DFT results

Formula	Symmetry	Case	Functional	Volume [Å³ per atom]	measured
tin telluride (SnTe)	P63/mmc	-	r²SCAN-L	33.3	SnTe (Fm-3m): volume 31.45 Å³/atom (diffraction)
Ba2Mn2Rh2As3P	C2	at p = 3 GPa	PET-MAD-S 1.6 (machine-learned potential)	19.9	-
Ga5AlN4P2	R3	-	r²SCANh	13.8	-
ordered Ba0.25Sr0.75O2	Fmmm	ε_[001] = -3%, uniaxial	PBEsol	15.3	-